At the HSE06+D3(BJ) level, wurtzite InN shows a calculated band gap of 0.75 eV. Measurements on it find a band gap of 0.69 eV.
According to PBE0, Hg4TeS3 (P-43m) has a calculated band gap of 0.00 eV.
At the DFT-PBEsol level, perovskite CrYO3(001) (5.2 Å thin film) (remark: not the ground state) shows a calculated band gap of 0.48 eV.
According to revPBE, cubic SrSi2 has a calculated band gap of 0.00 eV. In experiments on SrSi2 (P4132), the band gap is 0.04 eV (SrSi2 type, thermal gap from carrier density at 180-300 K, Hall carrier density).
At the DFT-r2SCAN level, PtCoGeSi (Pmn21) shows a calculated band gap of 0.00 eV.
At the DFT-PBE level, α-Al2O3(0001) (R-3c) (4.4 Å thin film) shows a calculated band gap of 3.33 eV. In the lab, bulk Al2O3 (R-3c) shows a band gap of 8.8 eV.
According to DFT (LDA), Ga4InAlP4As2 (Cm) has a calculated band gap of 1.05 eV.
According to DFT (LDA), MoZrLi2O6 (R-3) has a calculated band gap of 2.11 eV.
According to DFT-HSE06, wurtzite CdSe (P63mc) has a calculated band gap of 1.64 eV. When it is measured, the band gap is 1.74 eV (300 K).
According to DFT-PBE, LiSbSe2(010) (P21/m) (11.5 Å thin film) has a calculated band gap of 0.45 eV.
According to WC, Ge (P63/mmc) has a calculated band gap of 0.00 eV.
At the HSE06@PBE level, Ba2SrCaSn4O12 (I4/mmm) shows a calculated band gap of 3.34 eV.
At the vdW-DF level, Ni2CoSi6 (P-3m1) shows a calculated band gap of 0.00 eV.
At the DFT-PBE level, MoW2S6 (Cm) shows a calculated band gap of 0.84 eV.
At the PBE0@PBE level, the (001) surface of InNbO4 (P2/c) (7.8 Å film) shows a calculated band gap of 5.03 eV.
At the DFT (LDA) level, monoclinic WNiO4(001) (4.9 Å thin film) (remark: doubtful) shows a calculated band gap of 0.00 eV. As measured, bulk WNiO4 (wolframite, P2/c) has a band gap of 2.97 eV.